With optB86b-vdW, we obtain for a 2D sheet of SnTe (remark: doubtful) an electron band mass of 0.09 m₀.

With PBEsol+D3(BJ), we obtain for AsGa2AlP4 [P-4m2, no. 115] (fixed InGa2AlP4 cell) a density of states at the Fermi level of 0.210 states/eV per atom.

With GW (G0W0@PBE), we obtain for InGaY2N4 [P-42m] a computed Eg of 1.10 eV.

Calculations on SbAlP2 [R3m, no. 160] with DFT (LDA) (remark: without LO-TO splitting) yield an ω_max(Γ) of 484 cm⁻¹.

Calculations on RhCo3Ni4Al8 [P4/mmm, no. 123] with PET-OMat-S (machine-learned potential) yield an atomic volume of 12.1 Å3/atom.

With DFT (PBE), we obtain for TiW2Ta2 [Cm] (-3.6% uniaxial strain along [001], other dimensions held) a D(E) averaged from about 0.2 eV below to about 0.2 eV above EF of 1.071 states/eV per atom, an energy difference ΔE with respect to the unstrained lattice of 24.08 meV atom⁻¹ and a longitudinal stress in uniaxial tension (+) or compression (−) of -12.95 GPa.

With WC, we obtain for LaNbO4 [P-4m2] (remark: doubtful) an electron band mass of 0.67 m₀.

With DFT (PBE), we obtain for V2OSeI2 [P4mm, no. 99] a D(E) averaged from about 0.2 eV below to about 0.2 eV above EF of 0.885 states/eV per atom, a spin polarization P close to the Fermi level of 14.67 % and a maximum site-projected spin moment of 1.507 μB.

With PBE+D3(BJ), we obtain for WSSe [P-6m2, no. 187] ((0001)-plane biaxial strain: -1%) an atomic volume of 18.3 Å3/atom.

Calculations on MgZrO3 [Cm, no. 8] ((001) plane strained biaxially by -3.6%, remaining dimensions unchanged) with DFT (r2SCAN) yield a computed Eg of 3.35 eV.

Calculations on AgAuSe [Fddd] with PBE+D3(BJ) yield a D(E) averaged from about 0.4 eV below to about 0.4 eV above EF of 0.055 states/eV per atom.

With r2SCAN+rVV10, we obtain for NbReS4 [P-6m2, no. 187] (pressurized to 6 GPa) a computed Eg of 0.00 eV. When NbReS4 (alloy, P-6m2) is measured, the optical gap is 1.03 eV (1 layer, FTIR absorption onset).

Calculations on zinc-blende InP (ε = +2% along [111], all other strain components zero) with r2SCAN+rVV10 yield a computed Eg of 0.92 eV. Measurements on unstrained InP (F-43m) find a band gap of 1.35 eV (300 K).

With MACE-MPA-0 (machine-learned potential), we obtain for HgZrCO [P3m1, no. 156] (remark: without LO-TO splitting) an ω_max(Γ) of 548 cm⁻¹.

Calculations on Ga4SiO8 [C2/m, no. 12] with DFT (PBEsol) yield a hole effective mass (harmonic mean over directions) of 3.382 m₀.

Calculations on SiSn [Fm-3m, no. 225] with WC (remark: doubtful: it includes the strain energy of another functional's geometry) yield a relative energy vs. the Cm polymorph of 137.7 meV atom⁻¹.

Calculations on Mg7S5Se2 [I-4m2, no. 119] with DFT (PBEsol) yield an elastic stiffness constant C33 of 62.76 GPa, an elastic stiffness constant C44 of 24.01 GPa, a Poisson's ratio (Voigt–Reuss–Hill average) of 0.360, a longitudinal sound speed in the polycrystalline material of 5.580 km s⁻¹, a polycrystalline shear wave velocity of 2.612 km s⁻¹ and a ΘD (elastic) of 303.2 K.

Calculations on Li2SnN2 [P-3m1, no. 164] (uniaxial [0001] strain of +1.5%) with DFT (PBEsol) yield an a of 3.251 Å, a c-axis lattice parameter of 5.522 Å, a mass density of 5.277 g/cm^3, a mean NN distance of 2.094 Å, a d_min(N–first shell) of 2.055 Å and a distance from nitrogen to the furthest atom in its first coordination sphere of 2.251 Å.

With DFT (r2SCAN), we obtain for ScYO3 [R3c, no. 161] (uniaxial [0001] strain of -2.25%) an a of 5.597 Å, a c-axis lattice parameter of 14.09 Å, a mass density of 4.740 g/cm^3, a mean NN distance of 2.103 Å, a d_min(O–first shell) of 2.070 Å and a distance from oxygen to the furthest atom in its first coordination sphere of 2.362 Å. When unstrained ScYO3 (perovskite, Pnma) is measured, the density is 4.931 g/cm³ (from unit-cell volume).

With r2SCAN+rVV10, we obtain for a 2D sheet of BiSb3Se4Te2 (both in-plane lattice constants changed by -0.8%) an ionization potential of 5.78 eV.

With r2SCAN+rVV10, we obtain for PtSSe [C2/m, no. 12] ((001)-plane biaxial strain: -1.6%) (remark: doubtful) a D(E) averaged from about 0.2 eV below to about 0.2 eV above EF of 0.117 states/eV per atom.

With DFT (PBEsol), we obtain for Sc3AlN4 [Pmmm, no. 47] ((100)-plane biaxial strain: +0.75%) an energy difference ΔE with respect to the unstrained lattice of 1.715 meV atom⁻¹ and a mean in-plane stress (negative in compression) of 3.700 GPa.

Calculations on CSi3 [P-4m2, no. 115] ([100], [001] shear strain component = +0.75%) with DFT (PBEsol) yield a mean NN distance of 2.048 Å, a d_min(Si–first shell) of 1.974 Å and a distance from silicon to the furthest atom in its first coordination sphere of 2.276 Å.

Calculations on Ba3V2MoO9 [P1, no. 1] with DFT (r2SCAN) yield a net magnetic moment μ of 0.27 μB/atom.

Calculations on Cs2In2Br3Cl3 [Fmm2] with revTPSS yield a computed Eg of 1.19 eV.

Calculations on La2PN [P4/mmm, no. 123] with optB88-vdW yield an atomic volume of 23.6 Å3/atom.

Calculations on Ge5SiN8 [Pm, no. 6] (uniaxial [010] strain of +1%) with HSE06@PBE yield a computed Eg of 3.93 eV.

Calculations on a 2D sheet of MoSeTe with WC yield an electron affinity χ of 3.67 eV.

With GFN1-xTB (tight binding), we obtain for SnSi3C4 [P-43m] (at 12 GPa) an atomic volume of 11.1 Å3/atom.

With GLLB-SC, we obtain for Ta3VO10 [Pm, no. 6] a hole effective mass (harmonic mean over directions) of 3.593 m₀.

With SevenNet-l3i5 (machine-learned potential), we obtain for Hf3Zr2O4N [R3m, no. 160] an atomic volume of 12.3 Å3/atom.

With MACE-MPA-0 (machine-learned potential), we obtain for TaNb3C4 [Pmm2, no. 25] (remark: without LO-TO splitting) an ω_max(Γ) of 552 cm⁻¹.